{"formula": "rutile-type ZrO2", "sg": "P4_2/mnm", "case": "O_i⁰ defect, 24-atom cell", "xc": "PBE0@PBE", "theoretical width of the largest electronic gap close to E_F [eV]": 6.405, "theoretical E_gap (HOMO-LUMO) [eV]": 6.405, "experiment": "undoped ZrO2 (phase not stated): band gap = 5.8 eV"}
{"formula": "ordered Cd0.125Zn0.875S0.875Se0.125", "sg": "Pm", "case": "S_i⁰ defect, 32-atom cell", "xc": "hybrid DFT (HSE06)", "theoretical width of the largest electronic gap close to E_F [eV]": 2.496, "theoretical E_gap (HOMO-LUMO) [eV]": 2.496}
{"formula": "ScVO4", "sg": "C2/c", "case": "Ti substituting for Sc, 1 in 4", "xc": "DD-RSH-CAM", "remark": "doubtful", "theoretical width of the largest electronic gap close to E_F [eV]": 3.807, "experiment": "undoped ScVO4 (I41/amd): optical gap = 3.49 eV (77 K, lowest band of the luminescence excitation spectrum)"}
{"formula": "SrZnBiF", "sg": "P4/nmm", "case": "Sn_Bi defect, 1 in 8", "xc": "hybrid DFT (HSE06)", "theoretical width of the largest electronic gap close to E_F [eV]": 0.236, "theoretical E_gap (HOMO-LUMO) [eV]": 0.000}
{"formula": "K4CdCl6", "sg": "R-3c", "case": "neutral Cd-on-K antisite (8-fold site), 44-atom cell", "xc": "Hartree-Fock", "remark": "doubtful", "theoretical width of the largest electronic gap close to E_F [eV]": 7.447}
{"formula": "ScCuSe2", "sg": "P3m1", "case": "Pb_Cu defect, 1 in 9", "xc": "r2SCAN+rVV10", "theoretical width of the largest electronic gap close to E_F [eV]": 0.959, "theoretical E_gap (HOMO-LUMO) [eV]": 0.000}
{"formula": "SrPS3", "sg": "P21/c", "case": "Se substituting for S (site 1 of 3), 1 in 24", "xc": "hybrid DFT (HSE06)", "theoretical width of the largest electronic gap close to E_F [eV]": 4.213, "theoretical E_gap (HOMO-LUMO) [eV]": 4.213}
{"formula": "MgCd2ZnSe4", "sg": "P-42m", "xc": "mBEEF", "theoretical width of the largest electronic gap close to E_F [eV]": 1.917, "theoretical E_gap (HOMO-LUMO) [eV]": 1.917}
{"formula": "TeO3", "sg": "R-3c", "xc": "DD-PBE0", "theoretical width of the largest electronic gap close to E_F [eV]": 3.311, "theoretical E_gap (HOMO-LUMO) [eV]": 3.311, "experiment": "band gap = 3.25 eV (VF3-type rhombohedral (phase I, beta-TeO3), powder)"}
{"formula": "ordered In0.4Al0.6As0.8Sb0.2", "sg": "I-4m2", "case": "Al_As⁰ defect (site 1 of 2), 30-atom cell", "xc": "hybrid DFT (HSE06)", "remark": "doubtful: the moment doesn't fit the electron count, so bands are partly filled on this k-mesh", "theoretical width of the largest electronic gap close to E_F [eV]": 0.774, "theoretical E_gap (HOMO-LUMO) [eV]": 0.000, "cell spin magnetic moment [μ_B]": 0.750, "maximum local spin moment [μ_B]": 0.048}
{"formula": "ordered Hg0.5Zn0.5Se0.25Te0.75", "sg": "R3m", "xc": "hybrid DFT (HSE06)", "theoretical width of the largest electronic gap close to E_F [eV]": 0.322, "theoretical E_gap (HOMO-LUMO) [eV]": 0.322}
{"formula": "NaCaVO4", "sg": "Cmcm", "case": "Ti_V defect, 1 in 4", "xc": "hybrid DFT (HSE06)", "remark": "doubtful: the run may have ended in a false, metastable or unconverged electronic or spin state", "theoretical width of the largest electronic gap close to E_F [eV]": 4.053, "theoretical E_gap (HOMO-LUMO) [eV]": 0.000, "maximum local spin moment [μ_B]": 0.354}
{"formula": "ordered AlTa0.5Nb0.5O4", "sg": "C2", "case": "Ta_Al⁰ defect (site 1 of 2), 24-atom cell", "xc": "DFT (r2SCAN)", "remark": "doubtful: the moment doesn't fit the electron count, so bands are partly filled on this k-mesh", "theoretical width of the largest electronic gap close to E_F [eV]": 2.901, "theoretical E_gap (HOMO-LUMO) [eV]": 0.000}
{"formula": "wolframite-type MgMoO4", "case": "Ge_O defect (next to 1 Mg and 2 Mo), 1 in 16", "xc": "HSE12", "theoretical width of the largest electronic gap close to E_F [eV]": 2.168, "theoretical E_gap (HOMO-LUMO) [eV]": 2.168, "cell spin magnetic moment [μ_B]": 2, "maximum local spin moment [μ_B]": 0.893, "experiment": "MgMoO4 (C2/m): optical gap = 4.97 eV (the energy at which the edge's Urbach tails converge, from 100 to 500 K, by optical absorption, on a single crystal)"}
{"formula": "BaCo2P2O8", "sg": "R-3", "case": "neutral Co vacancy, 52-atom cell", "xc": "hybrid DFT (HSE06)", "remark": "doubtful: the cells may differ in a second way, such as a distortion that only some of them made, so their differences needn't come from the stated change", "theoretical width of the largest electronic gap close to E_F [eV]": 2.227}
{"formula": "KMgAgSe2", "sg": "C2/m", "case": "Zn_Mg defect, 1 in 6", "xc": "DD-r2SCANH", "theoretical width of the largest electronic gap close to E_F [eV]": 3.320, "theoretical E_gap (HOMO-LUMO) [eV]": 3.320}
{"formula": "monoclinic AlNbO4", "sg": "C2/m", "case": "Sb_Nb defect, 1 in 6", "xc": "DFT (r2SCAN)", "theoretical width of the largest electronic gap close to E_F [eV]": 3.909, "theoretical E_gap (HOMO-LUMO) [eV]": 3.909}
{"formula": "zinc-blende GaAs", "sg": "F-43m", "xc": "GW (G0W0@r2SCAN)", "theoretical width of the largest electronic gap close to E_F [eV]": 1.566, "theoretical E_gap (HOMO-LUMO) [eV]": 1.566, "experiment": "band gap = 1.42 eV (300 K, bulk)"}
{"formula": "Pb3CdS4", "sg": "Imm2", "xc": "r2SCAN+rVV10", "theoretical width of the largest electronic gap close to E_F [eV]": 1.192, "theoretical E_gap (HOMO-LUMO) [eV]": 1.192}
{"formula": "AcZn2PN4", "sg": "I-42m", "case": "neutral P vacancy, 32-atom cell", "xc": "DD-r2SCANH", "theoretical width of the largest electronic gap close to E_F [eV]": 0.414, "theoretical E_gap (HOMO-LUMO) [eV]": 0.000, "cell spin magnetic moment [μ_B]": 5, "maximum local spin moment [μ_B]": 0.852}
{"formula": "BaHBr2", "sg": "P2/m", "case": "neutral Br vacancy (14-fold site), 32-atom cell", "xc": "hybrid DFT (HSE06)", "theoretical width of the largest electronic gap close to E_F [eV]": 4.162, "theoretical E_gap (HOMO-LUMO) [eV]": 1.076, "cell spin magnetic moment [μ_B]": 1, "maximum local spin moment [μ_B]": 0.040}
{"formula": "ZnTe", "sg": "Pmmn", "xc": "hybrid DFT (HSE06)", "theoretical width of the largest electronic gap close to E_F [eV]": 2.225, "theoretical E_gap (HOMO-LUMO) [eV]": 2.225, "experiment": "ZnTe (zincblende, F-43m): band gap = 2.3 eV"}
{"formula": "ordered Cd0.5Zn0.5S0.8Se0.2", "sg": "Cm", "case": "V_Zn⁰ defect (site 4 of 5), 40-atom cell", "xc": "hybrid DFT (HSE06)", "remark": "doubtful: the moment doesn't fit the electron count, so bands are partly filled on this k-mesh", "theoretical width of the largest electronic gap close to E_F [eV]": 1.873, "theoretical E_gap (HOMO-LUMO) [eV]": 0.000, "cell spin magnetic moment [μ_B]": 1, "maximum local spin moment [μ_B]": 0.307}
{"formula": "KBiSe2", "sg": "R3m", "xc": "r2SCAN0", "theoretical width of the largest electronic gap close to E_F [eV]": 2.545, "theoretical E_gap (HOMO-LUMO) [eV]": 2.545, "experiment": "KBiSe2 (R-3m): band gap = 1.09 eV (powder, diffuse reflectance)"}